{"formula": "TaNbVN3", "sg": "P3m1", "xc": "DFT (PBE)", "remark": "doubtful: it includes the strain energy of another functional's geometry", "energy of formation [eV per atom]": -1.14}
{"formula": "rutile SnO2", "xc": "DFT (r2SCAN)", "lowest optical phonon at the zone centre (negative if imaginary) [cm⁻¹]": 118.7}
{"formula": "manganese platinum tin antimonide Mn2Pt2SnSb", "sg": "R3m", "xc": "PET-OMat-S (machine-learned potential)", "volume [Å³ per atom]": 20.0}
{"formula": "molybdenum vanadium carbide MoVC2", "sg": "Pmma", "xc": "PET-MAD-S 1.6 (machine-learned potential)", "shear modulus (Hill average) [GPa]": 214.6, "Young's modulus (Hill average) [GPa]": 505.7}
{"formula": "indium gallium phosphide InGa5P6", "sg": "P3m1", "xc": "DFT (LDA)", "mean electron mass [electron masses]": 0.17}
{"formula": "spinel ZnNi2O4", "case": "biaxially strained by +1.2% in the (111) plane", "xc": "DFT (PBE)", "lattice constant a [Å]": 8.319, "density [g/cm³]": 5.696, "mean distance to the nearest neighbour [Å]": 1.969, "shortest distance from O to its first shell of neighbours [Å]": 1.961, "longest distance from O to its first shell of neighbours [Å]": 2.004, "strain normal to the (111) plane [%]": -1.060}
{"formula": "strontium titanium iron oxide Sr2TiFeO6", "sg": "Fm-3m", "case": "uniaxial [110] strain of -1.5%", "xc": "DFT (r2SCAN)", "remark": "doubtful", "energy relative to the unstrained cell [meV/atom]": 0.610}
{"formula": "InGa2N2Sb", "sg": "Imm2", "case": "+2% (001) biaxial strain, out-of-plane dimension fixed", "xc": "DFT (PBEsol)", "mean distance to the nearest neighbour [Å]": 2.182, "shortest distance from Ga to its first shell of neighbours [Å]": 1.925, "longest distance from Ga to its first shell of neighbours [Å]": 1.940}
{"formula": "indium aluminum oxide InAlO3", "sg": "P63/mmc", "xc": "GW (G0W0 from PBE)", "computed smallest direct gap [eV]": 4.132}
{"formula": "iron nickel nitride FeNiN", "sg": "P4/mmm", "case": "biaxially strained by +1% in the (001) plane", "xc": "DFT (r2SCAN)", "net moment [μB per atom]": 0.97}
{"formula": "tantalum chromium nitride TaCrN2", "sg": "P-6m2", "case": "under an applied pressure of 6 GPa", "xc": "DFT (r2SCAN)", "volume [Å³ per atom]": 9.5}
{"formula": "InCu3O2", "sg": "Pmma", "xc": "DFT (PBEsol)", "volume [Å³ per atom]": 15.2}
{"formula": "hafnium tantalum niobium nitride HfTaNbN3", "sg": "P21/m", "xc": "DFT (PBEsol)", "density of states within about 0.4 eV of the Fermi level [states/eV per atom]": 0.297}
{"formula": "Ga2AlNP2", "sg": "Imm2", "case": "under an applied pressure of 20 GPa", "xc": "PBE+D3(BJ)", "volume [Å³ per atom]": 14.6}
{"formula": "yttrium cobalt germanide YCo2Ge2", "sg": "I4/mmm", "xc": "RPBE", "density of states within about 0.2 eV of the Fermi level [states/eV per atom]": 0.633}
{"formula": "ZrTiSi2", "sg": "Pmn21", "case": "-2% biaxial strain in the (010) plane", "xc": "PET-OMat-S (machine-learned potential)", "energy relative to the unstrained cell [meV/atom]": 11.27, "mean in-plane stress, positive in tension [GPa]": -5.510}
{"formula": "bismuth oxide Bi2O3", "sg": "Fd-3m", "xc": "rev-vdW-DF2", "hole mass (harmonic mean over directions) [m_e]": 3.121}
{"formula": "MnTeO3", "sg": "Pnma", "xc": "PBE+U", "energy of formation [eV per atom]": -1.74}
{"formula": "rock-salt BaS", "case": "uniaxial [110] strain of -1%", "xc": "DFT (PBEsol)", "density [g/cm³]": 4.414, "mean distance to the nearest neighbour [Å]": 3.167, "shortest distance from S to its first shell of neighbours [Å]": 3.167, "longest distance from S to its first shell of neighbours [Å]": 3.177, "mean transverse strain [%]": 0.299, "experiment": "unstrained BaS (Fm-3m): density = 4.25 g/cm³"}
{"formula": "CsCl-type CuPd", "case": "biaxially strained by +1% in the (001) plane", "xc": "SevenNet-0 (machine-learned potential)", "remark": "without LO-TO splitting", "top optical phonon [cm⁻¹]": 193}
{"formula": "tin carbide SnC", "sg": "P63mc", "xc": "HSE06@PBE", "computed band gap [eV]": 1.63}
{"formula": "ordered Sn0.125Ge0.875", "sg": "Amm2", "xc": "DFT (PBE)", "lowest optical phonon at the zone centre (negative if imaginary) [cm⁻¹]": 44.96}
{"formula": "B2 RhAl", "sg": "Pm-3m", "xc": "SCAN", "energy of formation [eV per atom]": -1.30, "experiment": "formation enthalpy = -212.7 kJ/mol, or -1.102 eV/atom (powder, direct synthesis calorimetry)"}
{"formula": "NaBiTi2O6", "sg": "R3", "xc": "DFT (PBE)", "energy of formation [eV per atom]": -2.44}
{"formula": "NiWMo2", "sg": "Cmm2", "case": "+1.6% uniaxial strain along [100]", "xc": "EAM (force field)", "remark": "doubtful: it relaxed to a cell whose proportions differ from the given one's by over 8%", "volume [Å³ per atom]": 15.0}
{"formula": "calcium magnesium zinc oxide Ca2MgZn3O6", "sg": "R3", "xc": "DFT (PBE)", "mean electron mass [electron masses]": 0.26}
{"formula": "Cu2Ti3TeP6O24", "sg": "R3", "case": "biaxially strained by +3% in the (0001) plane", "xc": "PET-MAD-S 1.6+D3(BJ) (machine-learned potential)", "volume [Å³ per atom]": 13.0}
{"formula": "zirconium niobium titanium oxide ZrNbTi2O8", "sg": "C222", "case": "+2.4% (010) biaxial strain, out-of-plane dimension fixed", "xc": "DFT (PBE)", "mean in-plane stress, positive in tension [GPa]": 9.047}
{"formula": "NbTa3Si4", "sg": "Pmm2", "case": "on the lattice of ZrTa3Si4", "xc": "rev-vdW-DF2", "computed band gap [eV]": 0.00}
{"formula": "LiVAsO5", "sg": "Pnma", "case": "uniaxial ε_[100] = +1.5%, ε_⊥ = 0", "xc": "SevenNet-0 (machine-learned potential)", "energy relative to the unstrained cell [meV/atom]": 0.606, "uniaxial stress, positive in tension [GPa]": 1.019}
{"formula": "BaSnN3", "sg": "Pm-3m", "case": "at 6 GPa", "xc": "PW91", "density of states within about 0.2 eV of the Fermi level [states/eV per atom]": 1.110}
{"formula": "cuprite Cu2O", "case": "uniaxial [111] strain of +3%", "xc": "DFT (PBEsol)", "lowest optical phonon at the zone centre (negative if imaginary) [cm⁻¹]": 60.75}